## C14H8Se2 (P21/c), in the C14H8S2 lattice
HSE12 results
effective mass of electrons: 1.74 m_0

## C16H11N3 (P-1), under an applied pressure of 2 GPa
M08-SO results
computed Eg^dir: 4.618 eV

## magnesium orthostannate (Mg2SnO4) (C2/m), [100] axis strained uniaxially by -0.75%
PET-OMat-S (machine-learned potential) results
mean atomic volume: 12.0 Å³ per atom

## Ga3In2P2Sb3 (I-4m2)
r2SCAN results
formation energy per atom: -0.24 eV atom⁻¹

## Ca5B3O9F (Cm), [100]–[010] shear strain: +6.75%
MS1 results
computed Eg^dir: 5.023 eV

## KAg2PS4 (I-42m)
LDA results
computed band gap Eg: 1.06 eV
measured: optical gap = 2.92 eV (at an unstated temperature, from a Tauc plot)

## Rb3TaTe4 (I-43m), +2.4% biaxial strain in the (001) plane
PBEsol results
computed Eg^dir: 1.317 eV

## Li3BrI2 (Imm2)
r2SCAN results
effective mass of electrons: 0.38 m_0

## CsCl-type yttrium antimonide
LAK results
formation energy per atom: -0.78 eV atom⁻¹
measured: YSb (NaCl type, Fm-3m): formation enthalpy = -50 kcal/mol

## intermetallic MnPt3Ni12 (P4/mmm), in the MnCo3Ni12 lattice
PBEsol results
mean nearest-neighbour (NN) spacing: 2.433 Å
mean Pt-site bond distance (CN = 12): 2.475 Å

## PbHgSSe (P2/m)
r2SCAN results
mean atomic volume: 25.2 Å³ per atom

## monoclinic benzene (C6H6), (001) biaxial strain, ε = +1.5%
HSE06+D3 results
mean atomic volume: 9.7 Å³ per atom
measured: unstrained C6H6 (P21/c): volume = 8.37 Å³/atom (120 K, diffraction)

## intermetallic W2Ru5 (R-3m), ε_biax = +2.4% in the (0001) plane, all other strains zero
HSE06 results
computed band gap Eg: 0.00 eV

## intermetallic NbMoCo6 (P4/mmm)
PBEsol results
density of states within about 0.2 eV of the Fermi energy: 1.033 states/eV per atom
degree of spin polarisation around EF: -14.84 %
Voigt–Reuss–Hill shear modulus: 121.8 GPa
Hill Young's modulus EH: 315.1 GPa
elastic stiffness constant C11: 355.4 GPa
elastic stiffness constant C12: 209.9 GPa

## NbMo3SSe7 (Pm)
r²SCAN+D3(BJ) results
a-axis lattice constant: 5.763 Å
b lattice parameter: 3.326 Å
c lattice constant: 12.82 Å
density ρ: 6.525 g/cm3
mean nearest-neighbour (NN) spacing: 2.505 Å
conventional unit cell angle β: 90.05 deg

## intermetallic Gd4PtHg2Ga (Pmmm), [010] axis strained uniaxially by -1.5%
PBEsol results
remark: without LO-TO splitting
ω_max(Γ): 149 cm^-1

## Cd2HgZnS4 (P1)
SevenNet-0 (machine-learned potential) results
mean atomic volume: 24.9 Å³ per atom

## ScCuV2O7 (scandium copper vanadium oxide) (C2)
HSE06 results
formation energy per atom: -2.50 eV atom⁻¹

## NdIrAs (neodymium iridium arsenide) (I41md)
SevenNet-l3i5 (machine-learned potential) results
mean atomic volume: 21.7 Å³ per atom

## In2SnI6 (R3)
SevenNet-0+D3(BJ) (machine-learned potential) results
lowest zone-centre optic mode frequency (negative when imaginary): 23.52 cm^-1

## TiMnAs (P-62m)
LDA results
remark: doubtful: it includes the strain energy of another functional's geometry
formation energy per atom: -0.74 eV atom⁻¹

## CaPbTeO6 (P312), in the SrPbTeO6 lattice
r2SCAN results
effective mass of electrons: 0.42 m_0

## Ba3Sr5Ti8O24 (barium strontium titanium oxide) (P4/mmm)
LDA results
computed band gap Eg: 1.71 eV

## Y6AsP4Bi (C2/m), [001] axis strained uniaxially by +1.6%
LDA results
density of states within about 0.4 eV of the Fermi energy: 0.159 states/eV per atom